Calculated properties

GW (G0W0@r2SCAN) gives B2LiPS2 in No. 119 a calculated band-gap energy of 2.5 eV.
r²SCAN gives B6TiV2 in No. 191 a calculated band-gap energy of 0.0 eV.
DD-RSH-CAM with spin-orbit coupling predicts that CdCl4Li2 in No. 74 has a calculated band-gap energy of 7.2 eV.
HSE06 gives Cl6INb3 in No. 139 a calculated band-gap energy of 1.0 eV.
HSE06 predicts that Cl3RbSr in No. 221 has a calculated band-gap energy of 6.0 eV.
HSE06 gives La2O3SZn in No. 160 a calculated band-gap energy of 4.2 eV.
r²SCAN predicts that gallium oxychloride in No. 29 has a calculated band-gap energy of 3.4 eV.
HSE06 predicts that Ba4GeAs4 in P-43n has a calculated band-gap energy of 1.5 eV.
HSE06 predicts that rhombohedral LaGaO3 in R-3c has a calculated band-gap energy of 5.5 eV. Experiment gives LaGaO3 (Pnma) a band gap of 4.4 eV.
HSE06 gives Ba3Mg2O12SrTe2 in No. 160 a calculated band-gap energy of 4.2 eV.
r²SCAN gives AgY in No. 221 a calculated band-gap energy of 0.0 eV. In the lab, it shows a band gap of 0 eV (B2 (CsCl type), a metal, no gap).
r²SCAN predicts that GeIrLa in No. 129 has a calculated band-gap energy of 0.0 eV. When GeIrLa (tI12 (LaPtSi), I41md) is measured, the band gap is 0 eV (a metal, no gap).
HSE06 gives Sr3Br5Cl in P4/nmm a calculated band-gap energy of 5.4 eV.
HSE06 predicts that indium antimonate in No. 13 has a calculated band-gap energy of 2.9 eV.
r²SCAN predicts that CsCu2Cl3 in Cmcm has a calculated band-gap energy of 2.3 eV. Measurements on CsCu2Cl3 (Cmcm) find an optical gap of 4.33 eV (film, 90 K, optical absorption).
an optimally tuned hybrid with spin-orbit coupling predicts that BaBrOTl in No. 12 has a calculated band-gap energy of 3.5 eV.
HSE06 gives thortveitite-type cadmium pyrovanadate a calculated band-gap energy of 4.0 eV.
r²SCAN predicts that Pt3Rb2Tl5 in No. 191 has a calculated band-gap energy of 0.0 eV.
r²SCAN predicts that Cu2HgP2Y in No. 164 has a calculated band-gap energy of 0.0 eV.
r²SCAN gives BiIrO6W in No. 149 a calculated band-gap energy of 1.1 eV.
HSE06 predicts that NiPdO4 in Fdd2 has a calculated band-gap energy of 0.9 eV.
HSE06 predicts that tetragonal germanium disulfide in No. 122 has a calculated band-gap energy of 3.6 eV. Experimentally, GeS2 (phase not stated) has a band gap of 3.4 eV.
r²SCAN predicts that zirconium nitride fluoride in No. 59 has a calculated band-gap energy of 2.4 eV.
r²SCAN predicts that Ba4O9Ta2 in No. 174 has a calculated band-gap energy of 3.9 eV.